rhombohedral Br12 Na1 Os1 Sc6 (R-3)
functional: DFT-r2SCAN
formation enthalpy: -1.7 eV atom⁻¹

Pd2SnGe (P21/m)
functional: DFT-r2SCAN
net spin moment: 0.0 μB per atom

BaCe(O2)3 (Pm-3)
functional: DFT-r2SCAN
net spin moment: 0.0 μB per atom

ScVFe2 (Fm-3m), (100) surface
functional: DFT-r2SCAN
electron work function: 3.3 eV

zinc-blende InAs (F-43m)
functional: QSGW
smallest direct gap from quasiparticle self-consistent GW: 0.54 eV
measured: band gap 0.36 eV

tetragonal B2 Li1 N4 P1 (I-42m), (101) surface plane
functional: DFT-r2SCAN
remark: may be polar
surface energy γ: 1.6 J/m^2

tetragonal Al1 B1 Cd1 S4 (I-4), (100) surface plane
functional: r2SCAN+rVV10
surface energy γ: 0.6 J/m^2

Mg3Pt6HgGa2 (I4/mmm)
functional: DFT-PBEsol
G-modulus: 65 GPa
E: 173 GPa

trigonal Mg1 O6 Pd1 Te1 (P321)
functional: DFT-r2SCAN
formation enthalpy: -1.3 eV atom⁻¹

orthorhombic Cu1 Ge1 O5 Si1 (Pnnm)
functional: r2SCAN+U+rVV10
maximum magnetic moment on an individual atom: 0.74 Bohr magnetons
saturation magnetization: 0.00 T
energy change from FM to the most stable non-FM ordering: -14 meV per magnetic atom

orthorhombic molybdenum trioxide (MoO₃) (Ama2)
functional: DFT-r2SCAN
ρ: 3.77 g/cm³
decomposition energy (negative if stable): 67 meV per atom
energy of cohesion: 5.54 eV atom⁻¹
measured: MoO3 (orthorhombic, Pnma): density 4.71 g/cm³; MoO3 (rhombic, Pnma): cohesive energy 5.5367 eV per atom (0 K)

trigonal B3 Na1 Sn1 Ti2 (P-3m1)
functional: DFT-r2SCAN
G-modulus: 49 GPa
E: 128 GPa

hexagonal Al12 O17 (P6₃mc), (0001) surface plane
functional: DFT-r2SCAN
remark: may be polar
surface energy γ: 0.8 J/m^2

monoclinic ordered Sr₀.₂₅Ca₀.₇₅HfO₃ (Pm)
functional: DFT-r2SCAN
formation enthalpy: -3.6 eV atom⁻¹

L12 Hf₃Al
functional: DFT-r2SCAN
formation enthalpy: -0.2 eV atom⁻¹

tetragonal La4 O5 Te1 (I-4), gap: HSE06
functional: the Bethe-Salpeter equation (on r2SCAN's bands)
BSE-calculated electron–hole binding energy of the lowest-lying spin-singlet exciton: 0.367 eV
first bright exciton energy above S1: 0.000 meV
energy of the first non-dark singlet exciton relative to the lowest singlet: 0.000 meV
first bright exciton's total oscillator strength: 0.91 per nm³
first bright exciton's oscillator strength in its most strongly absorbed polarisation: 2.7 per nm³
singlet–triplet energy gap ΔEST: 40.3 meV

Ba4Sb6O19 (I23)
functional: DFT-r2SCAN
net spin moment: 0.0 μB per atom

orthorhombic Ca2 Nb1 O4 (Pbca)
functional: DFT-r2SCAN
formation enthalpy: -3.1 eV atom⁻¹

monoclinic ordered BSe₀.₅S₀.₅ (P2/m)
functional: HSE06+D3
formation enthalpy: -0.4 eV atom⁻¹

tetragonal As2 Ir4 K1 Ni2 Si4 Sr2 (I4/mmm)
functional: DFT-r2SCAN
mean surface energy of the equilibrium morphology: 0.69 J/m^2
area fraction of the dominant facet family in the Wulff shape: 60 %
Wulff shape flatness: 3.33
degree of elongation of the equilibrium particle shape: 1
Wulff shape sphericity Ψ: 0.72
energy of formation of a 5 nm nanocrystal: -0.552 eV atom⁻¹

TiO2 (Pmmn), ion: H, by: interstitial, directions: 1
functional: HSE06 (on a learned potential's structures, which DFT didn't relax again where its forces were small, with any size correction from that potential's own relaxations, and in HSE06's lattice)
hydrogen interstitial migration energy along the most favorable pathway (HSE06): 0.73 eV

cubic Co2 Fe1 Ni1 (F-43m)
functional: DFT-r2SCAN
net spin moment: 1.9 μB per atom

tetragonal Al2 Ir4 Sb3 Ta3 (P-42m)
functional: r2SCAN+rVV10
G-modulus: 79 GPa
E: 207 GPa

tetragonal Hf2 N2 Te1 (P4₂/nmc)
functional: DFT-HSE06
calculated lowest direct bandgap: 2.09 eV

D022 VAl3 (I4/mmm)
functional: r2SCAN+rVV10
formation enthalpy: -0.3 eV atom⁻¹
measured: formation enthalpy -111 kJ/mol (at 298 K, by calorimetry)

Li11Ti5O16 (P-1)
functional: DFT-HSE06
calculated lowest direct bandgap: 1.18 eV

orthorhombic rubidium selenide (Rb₂Se) (Pnma)
functional: DFT-HSE06
calculated lowest direct bandgap: 2.64 eV

rhombohedral Cd2 In2 Se5 (R3m)
functional: r2SCAN+U+rVV10
net spin moment: 0.0 μB per atom

purple plague (AuAl2) (Fm-3m), no spin
functional: DFT-r2SCAN
calculated bandgap: 0.0 eV
measured: AuAl2 (Fm-3m): band gap 0 eV (a metal, no gap)

B20 manganese monosilicide
functional: DFT-r2SCAN
mean formation energy of a set of vacancies: 1.61 eV

tetragonal Al4 Ge1 Sb2 Te1 (I-42m)
functional: G0W0 with spin-orbit coupling
calculated bandgap: 1.6 eV

trigonal Cd2 Pb1 S3 (P-3m1)
functional: DFT-HSE06
calculated lowest direct bandgap: 2.01 eV
calculated fundamental gap including spin–orbit effects: 1.17 eV